## gamma-zirconium monohydride, under 12 GPa pressure
r²SCAN results
volume: 12.0 Å³/atom
experiment: ZrH (P42/mmc) at ambient pressure: volume = 13.01 Å³/atom (diffraction)

## ordered LiTa₀.₅Nb₀.₅O₃ in C2, under uniaxial strain of -1% in the [010] direction
GGA-PBEsol results
volume: 11.8 Å³/atom

## wurtzite aluminum arsenide in P6₃mc
LDA results
volume: 22.4 Å³/atom
experiment: AlAs (F-43m): volume = 22.67 Å³/atom (diffraction)

## KInP2S7 in C2, -0.75% biaxial strain in the (001) plane
PET-OMat-S (machine-learned potential) results
volume: 26.6 Å³/atom
experiment: unstrained KInP2S7 (C2): volume = 24.74 Å³/atom (diffraction)

## InAl₂P₃ in P3m1, under uniaxial strain of -1% in the [11̄00] direction
AM05 results
volume: 22.1 Å³/atom

## ordered Ge₀.₁₂₅Si₀.₈₇₅C in P3m1
LDA results
volume: 10.4 Å³/atom

## Na3Bi in Fm-3m
PET-OMat-S (machine-learned potential) results
volume: 28.7 Å³/atom

## MgCd₃Hg₃Te₇ in R3m
GGA-PBEsol results
volume: 34.3 Å³/atom

## Ta₂VSi₆ in C222
GGA-PBE results
volume: 14.2 Å³/atom

## InScAl₂O₆ in P2₁/c
GGA-PBE results
volume: 11.3 Å³/atom

## ordered Cs₀.₅Rb₀.₅Cl in P4/mmm
SevenNet-l3i5+D3(BJ) (machine-learned potential) results
volume: 33.1 Å³/atom

## KAu₂Br₃ in Cmcm
GGA-PBE results
volume: 41.5 Å³/atom

## CdBe₃S₄ in P3m1
GGA-PBE results
volume: 17.0 Å³/atom

## Hf₂NbO₆ in P3̄m1, (0001) plane strained biaxially by -1.5%
r²SCAN results
volume: 10.4 Å³/atom

## Fe5Mn4Pt in P4/mmm
PET-OMat-S (machine-learned potential) results
volume: 11.7 Å³/atom

## PbGe₂SnTe₅ in P3m1, under 0.5 GPa pressure
r2SCAN+rVV10 results
volume: 29.8 Å³/atom